We ran HSE06 on Bi3SbTe6 (R3m) and found that its computed band-gap energy is 0.78 eV. When tetragonal MgCdSi2As4 (I-4) is calculated with r2SCAN+rVV10, the computed band-gap energy is 1.52 eV. When orthorhombic BiScS3 (Pnma) is calculated with HSE06, the computed band-gap energy is 2.17 eV. We ran HSE06 on trigonal Rb2NbF6 (P-3m1) and found that its computed band-gap energy is 2.40 eV. When ScAl31C16Se8S8 (P1) is calculated with r2SCANh, the computed band-gap energy is 2.35 eV. We ran GW (G0W0@r2SCAN) on Ca5MgO6 (C2/m) and found that its computed band-gap energy is 6.77 eV. When rhombohedral CaPdF6 (R-3) is calculated with PBE0, the computed band-gap energy is 5.43 eV. When rhombohedral ZnAlAsS (R3m) is calculated with HSE06, the computed band-gap energy is 2.27 eV. When cubic Ba8Sr8Ca8Mo7TeO48 (F-43m) is calculated with r2SCAN, the computed band-gap energy is 2.55 eV. When monoclinic Zn2SeO5 (C2/c) is calculated with r2SCAN, the computed band-gap energy is 1.29 eV. We ran r2SCANh on tetragonal AgMg2InTe4 (I-42m) and found that its computed band-gap energy is 2.18 eV. When B2 PdBe (Pm-3m) is calculated with r2SCAN, the computed band-gap energy is 0.00 eV. When rhombohedral Sc2O3 (R-3c) is calculated with SCAN, the computed band-gap energy is 4.76 eV. Experiment gives Sc2O3 (Ia-3) an optical gap of 5.65 eV (polycrystal, Tauc analysis of the UV absorption edge). When antiperovskite Yb3SnO is calculated with r2SCAN+rVV10, the computed band-gap energy is 0.00 eV. We ran GW (G0W0@r2SCAN) on monoclinic BiNb3O9 (P2_1/m) (start: r²SCAN) and found that its computed band-gap energy is 3.58 eV. When monoclinic Sr4Zr3TiO12 (P2_1) is calculated with HSE06, the computed band-gap energy is 4.65 eV. When hexagonal MoS2 (P6_3/mmc) is calculated with HSE06+D3, the computed band-gap energy is 1.23 eV. When GdAsTe (Pnma) is calculated with HSE06, the computed band-gap energy is 0.52 eV. When rhombohedral Ca3Au4 (R-3) is calculated with r2SCAN+rVV10, the computed band-gap energy is 0.00 eV. When monoclinic RbBiO2 (C2/c) is calculated with HSE06, the computed band-gap energy is 2.96 eV. When tetragonal AgMg2GaTe4 (I-42m) is calculated with HSE06+D3, the computed band-gap energy is 2.33 eV. We ran HSE06+D3 on rhombohedral CdGaSbTe (R3m) and found that its computed band-gap energy is 0.87 eV. When triclinic K2Y2B2P4O16(OH)2 (P-1) is calculated with DD-RSH-CAM with spin-orbit coupling, the computed band-gap energy is 10.29 eV. We ran DD-RSH-CAM with spin-orbit coupling on rhombohedral ordered ZnSe0.75S0.25 (R3m) and found that its computed band-gap energy is 2.95 eV.